Simulation summary

At the SevenNet-0 (machine-learned potential) level, WN (P6$_3$/mmc) shows a formation enthalpy of -0.2 eV per atom. In experiments on WN (δ, WC-type, P-6m2), the formation enthalpy is -24.5 kJ/mol (298 K).
According to PBEsol, AlSb has a formation enthalpy of -0.1 eV per atom. Experiment gives it a formation enthalpy of -0.261 eV/atom (zincblende, 298.15 K).
According to RPBE, Ni$_2$SeTe (P$\bar{6}$m2) has an average DOS within approximately ±0.4 eV of the Fermi level of 0.701 states/eV per atom.
At the MACE-MPA-0 (machine-learned potential) level, ZrSc$_2$As$_2$SeS (Pmmm) (SL with (m, n) = (1, 1)) shows a Θ$_D$ (elastic) of 369.9 K.
At the PBEsol level, SnSi2GeO8 (P-4m2) (1 + 1 superlattice) shows a m$_e$* of 0.54 m_e.
At the PBEsol level, ZrTaCP (P4/mmm) shows an average DOS within approximately ±0.4 eV of the Fermi level of 0.404 states/eV per atom.
At the PET-OMAD-S (machine-learned potential) level, ZrC (P6$_3$/mmc) shows a mean atomic volume of 13 Å³/atom. When ZrC (Fm-3m) is measured, the volume is 12.98 Å³/atom (298 K, diffraction).
At the LAK level, InMnCu$_2$ (Fm$\bar{3}$m) shows a magnetization M of 1.0 μ_B/atom. When InMnCu2 (Fm-3m) is measured, the saturation moment per atom is 1.01 μB (L2_1 (Heusler), per Mn atom, from saturation magnetisation at 0 K, magnetic measurements).
According to PBEsol, AlTi$_3$C (Pm$\bar{3}$m) has a unit-cell edge length a of 4.143 Å, a mass density of 4.265 g/cm3, a mean distance to the closest neighbouring atom of 2.243 Å and an average nearest-neighbor distance around Al (CN = 12) of 2.929 Å. Experiment gives AlTi3C (Pm-3m) a = 4.16 Å (perovskite).
According to r2SCAN, YAuGe (P63mc) has a formation enthalpy of -0.9 eV per atom.
At the vdW-DF level, Zn$_2$MgCdSe$_4$ (P$\bar{4}$2m) shows a direction-averaged hole mass m$_h$ (harmonic mean) of 0.309 m_e.
According to PBE+D3(BJ), a sheet of MoSTe (two layers, turned 180°, S over Mo) has a unit-cell edge length a of 3.317 Å, a mean distance to the closest neighbouring atom of 2.516 Å, a thickness excluding van der Waals radii of 9.824 Å and a center-to-center interlayer distance of 6.434 Å.